RuZnLaSrO₆ (P2₁), neutral O vacancy defect (Vac(O)) by DFT-r2SCAN → change in total cell magnetization due to one vacancy 0.27 μB
π-phase Al₉FeMg₃Si₅, (101̄2) facet, NM calculation by DFT-r2SCAN → surface energy γ 1.01 J/m^2
Bi₂Pd₂Ba (P2₁/m) by RPBE (remark: −0.20 eV on another face) → DFT-RPBE adsorption energy E_ads of H 0.14 eV
La2CoGaO6 (R-3) by r2SCAN+rVV10 → average volume per atom 11.3 A^3/atom
Pd₁₆B₃ (C2/c) by DFT-r2SCAN → bulk modulus B0 173 GPa
Ga₅Au₃Dy₂ (Cmc2₁), neutral Ga vacancy defect (Vac(Ga)) by DFT-r2SCAN (remark: 4f moments left out) → change in total cell magnetization due to one vacancy 0.00 μB
Ga₄CaBaO₈ (Imm2) by DFT-HSE06 → magnetic moment per atom 0.00 μB per atom
Y₄Ge₃ (I4̄3d), (211) facet by DFT-r2SCAN → r2SCAN molecular adsorption energy of H₂ -0.18 eV
Pd₉Ta₂Zr (I4/mmm) by DFT-r2SCAN → D_calc 12.60 g/cm3, energy above the lowest-energy combination of other phases 14 meV per atom, cohesive energy 5.46 eV atom⁻¹, N(EF) 0.31 per eV per atom
(NS2)7(NTeS)(AsF6)8 (Cm), gap: HSE06 by the Bethe-Salpeter equation (on r2SCAN's bands, from HSE06's gap) → first optically allowed excitonic transition energy (using the HSE06 bandgap) 1.15 eV
ordered In₀.₅Al₀.₅P (I4̄2d), face: (1 0 2) by a search for surface states (r2SCAN) → calculated combined extension of occupied and unoccupied surface states into the gap 0.39 eV, calculated extent of occupied surface states into the band gap 0.00 eV, calculated extent of unoccupied surface states into the band gap 0.39 eV
K₂SiTe₅ (I4/mcm) by DFT-HSE06 → calculated smallest direct band-gap energy Eg,dir 1.10 eV, calculated Eg^SOC 0.89 eV
ErZnGe (P63/mmc) by DFT-r2SCAN → average volume per atom 19.6 A^3/atom
Ti4SiBi2 (I4/mcm) by DFT-r2SCAN → heat of formation -0.51 eV atom⁻¹
Sn₃Cd₈HfGe₄P₁₆ (I4̄) by r2SCANh → average volume per atom 23.8 A^3/atom
AlPtHf (P6̄2m), (112̄1) facet by DFT-r2SCAN → r2SCAN molecular adsorption energy of CH₄ -0.25 eV
BaCu3O4 (Cmmm) by DFT-r2SCAN → average volume per atom 14.9 A^3/atom [experiment: volume 14.97 Å³/atom (diffraction)]
CuMg₂ (Fddd) by DFT-r2SCAN → bulk modulus B0 62 GPa
NiTa (Cmcm), (010) facet, NM calculation by DFT-r2SCAN → vacuum work function 3.87 eV
Zr₈SbSi₇O₃₂ (I4̄) by PBE0 (remark: the magnetic order is undecided) → maximum local magnetic moment 0.13 μB, magnetization 0.02 T
HfZrSeS5 (Pm) by DFT-HSE06 → calculated band gap 1.64 eV
Li4F3 (R-3m) by r2SCAN+D4 → energy barrier for interlayer sliding 0.92 meV Å⁻², interlayer sliding barrier (at the harder gap if there are two) 0.92 meV Å⁻²
MoNb (Pm3̄m), NM calculation by DFT-r2SCAN → heat of formation -0.13 eV atom⁻¹
CdCu₂GeTe₂Se₂ (Fmm2) by DFT-r2SCAN → magnetic moment per atom 0.00 μB per atom
InPS₄ (I4̄) by QSGW with the vertex → vertex-corrected QSGW band gap 4.07 eV, lowest direct QP bandgap (QSGW incl. vertex correction) 4.28 eV [experiment: band gap 3.44 eV]
Hf₂NiN₂ (P3̄m1) by DFT-r2SCAN (remark: the magnetic order is undecided) → magnetic moment per atom 0.00 μB per atom
ZnCd₂S₃ (Cmc2₁), (110) facet by r2SCAN+rVV10 → surface energy γ 0.57 J/m^2
ZrMg₂O₄ (Pbam) by DFT-r2SCAN → magnetic moment per atom 0.00 μB per atom
TcSn₁₁Sr₄O₁₆ (Pm) by DFT-r2SCAN → average volume per atom 18.5 A^3/atom
TaCoSi (Pnma) by r2SCAN+rVV10 → D_calc 11.45 g/cm3, cohesive energy 6.74 eV atom⁻¹, N(EF) 0.215 per eV per atom
V₂HfO₆ (P4₂/mnm) by r2SCAN+U → modulus of rigidity 116 GPa, Young's modulus of elasticity 300 GPa
Cu2MgIn2S5 (C2221) by DFT-r2SCAN → bulk modulus B0 70 GPa